Calculated properties

We ran rev-vdW-DF2 on orthorhombic AlPt intermetallic (No. 51) (remark: doubtful: it includes the strain energy of another functional's geometry) and found that its E_f is -0.9 eV/atom. As measured, AlPt (P213) has a formation enthalpy of -199.9 kJ/mol (quoted from the de Boer and Pretorius compilations). We ran AM05 on tetragonal LaRh2SiAs (No. 107) and found that its E_f is -1.1 eV/atom. When monoclinic strontium zinc fluoride SrZnF5 (No. 15) is calculated with r2SCAN meta-GGA, the E_f is -2.9 eV/atom. When monoclinic potassium gallium scandium oxide K2GaScO4 (No. 10) is calculated with RPA@r2SCAN, the E_f is -2.5 eV/atom.